First-principles data

Compound & Space group & Case & expt. & Theory & Remark & Result \\
\hline
Ca5Ir3O12 & P-62m & Hf substituting for Ir, 1 in 6 & - & SCAN & doubtful: it includes the strain energy of another functional's geometry & substitution energy -7.97 eV \\
In7GaAs7Sb & Cm & Cd substituting for In (site 1 of 5), 1 in 14 & - & HSE06 & doubtful: it includes the strain energy of another functional's geometry & substitution energy 1.01 eV \\
tetragonal Ti3Ni2Al & No. 123 & - & - & PBEsol & - & density of states within about 0.4 eV of the Fermi level 1.102 states/eV per atom \\
SiBiTe3 & P-31m & sheet, 1 layer & - & r2SCAN+D3(BJ) & - & formation energy -0.14 eV/atom \\
Zr3Ti2N5 & I4/mmm & (001) surface, 11.1 Å film & - & r2SCAN+D3(BJ)-ATM & - & surface energy 1.51 J/m2 \\
rhombohedral SrNiAl2 & No. 160 & - & - & PBEsol & - & theoretical band gap 0.00 eV \\
cubic BaB6 & No. 221 & (110) face, 15.0 Å thick film & BaB6 (Pm-3m): work function 3.45 eV (Richardson constant 16 A/cm2K2) & PBEsol & - & work function 4.64 eV \\
monoclinic MoO2Cl2 & No. 9 & neutral native Mo interstitial (Mo(i)), 30-atom supercell, referenced to the pure elements & - & r²SCAN & doubtful: it includes the strain energy of another functional's geometry & formation energy 0.02 eV \\
Cu9Al4 & P-43m & - & - & r²SCAN & - & density of states within about 0.4 eV of the Fermi level 0.176 states/eV per atom \\
BeGeN2 & I-42d & (110) surface, 5.9 Å film & bulk BeGeN2 (Pmc21): band gap 4.9 eV (powder, diffuse reflectance) & HSE12 & - & theoretical smallest direct gap 3.866 eV \\
tetragonal CrNiN2 & No. 122 & (110) face, 9.1 Å thick film & - & PBEsol & - & surface energy 1.56 J/m2 \\
orthorhombic Ta2NbVO10 & No. 38 & - & - & HSE06 & - & lattice constant a 7.001 Å; lattice constant b 7.040 Å; lattice constant c 9.218 Å \\